Calculated properties

At the DFT (PBE) level, La₂AgInSb₄ [P4̄m2, no. 115] (at 6 gigapascals) shows an atomic volume of 25.5 Å³ per atom.
According to MACE-MPA-0+D3(BJ) (machine-learned potential), Lu2GaAlO6 [P-6m2] has an atomic volume of 11.5 Å³ per atom.
According to AM05, γ′-GaNi₃ has an atomic volume of 10.9 Å³ per atom.
At the PET-OMat-S+D3(BJ) (machine-learned potential) level, TiSiC₂ [P3m1, no. 156] shows an atomic volume of 11.6 Å³ per atom.
At the optB88-vdW level, W₃O₅Se₄ [Amm2, no. 38] shows an atomic volume of 22.6 Å³ per atom.
At the DFT (PBE) level, ZrSn₃S₈ [R3̄m, no. 166] (+1.5% biaxial strain parallel to (0001)) shows an atomic volume of 25.1 Å³ per atom.
According to DFT (PBEsol), Sr₂RuO₂S₂ [I4/mmm, no. 139] (+0.75% biaxial strain parallel to (110)) has an atomic volume of 17.2 Å³ per atom.
According to MACE-MPA-0 (machine-learned potential), AgGaOS [R3m, no. 160] has an atomic volume of 14.8 Å³ per atom.
At the PET-OMat-S (machine-learned potential) level, MoSiC₂ [P3m1, no. 156] (+2.4% biaxial strain parallel to (101̄0)) shows an atomic volume of 11.8 Å³ per atom.
According to LAK, Hf3GeO8 [Cmmm] has an atomic volume of 10.5 Å³ per atom.
At the DFT (PBE) level, YCo₆Ni₆B₆ [R3̄m, no. 166] shows an atomic volume of 9.9 Å³ per atom.
At the PET-OMat-S (machine-learned potential) level, Y2ScAlN4 [R3m] shows an atomic volume of 12.3 Å³ per atom.
At the revTPSS level, MgSnN₂ (magnesium tin nitride) [R3̄m, no. 166] shows an atomic volume of 15.3 Å³ per atom.
At the DFT (PBE) level, zinc blende mercury selenide shows an atomic volume of 31.0 Å³ per atom. In the lab, it shows a volume of 27.98 Å³/atom (diffraction).
At the SCAN level, SnGeSe2 [P4/mmm] shows an atomic volume of 24.6 Å³ per atom.
At the DFT-LDA level, SnMoCl₄ [P2/m, no. 10] (remark: doubtful) shows an atomic volume of 21.2 Å³ per atom.
According to PBE+D3(BJ), BiSb₅Te₉ [Cm, no. 8] (+1.2% biaxial strain parallel to (001)) has an atomic volume of 32.2 Å³ per atom.
According to SevenNet-0 (machine-learned potential), HfN [P63/mmc] has an atomic volume of 12.0 Å³ per atom. Experimentally, HfN (Fm-3m) has a volume of 11.53 Å³/atom (diffraction).
According to MACE-MPA-0 (machine-learned potential), BiFeO₃ (bismuth ferrite) [R3m, no. 160] (at 12 gigapascals) has an atomic volume of 12.1 Å³ per atom. Experiment gives BiFeO3 (R3c) at ambient pressure a volume of 12.46 Å³/atom (298 K, diffraction).
At the TPSS level, zinc blende aluminum phosphide (+2.4% biaxial strain parallel to (110)) shows an atomic volume of 21.4 Å³ per atom.
At the SevenNet-0 (machine-learned potential) level, Ge5Si [Imm2] (+1% biaxial strain in the (001) plane) shows an atomic volume of 23.2 Å³ per atom.
According to DFT (PBE), cubic perovskite silver tantalate has an atomic volume of 12.8 Å³ per atom. Experimentally, AgTaO3 (R3c) has a volume of 12.10 Å³/atom (diffraction).
At the DFT-LDA level, InGe₂TaO₆ [Fm3̄m, no. 225] shows an atomic volume of 12.9 Å³ per atom.
At the DFT (PBE) level, SnHgZnTe3 [P3m1] shows an atomic volume of 37.1 Å³ per atom.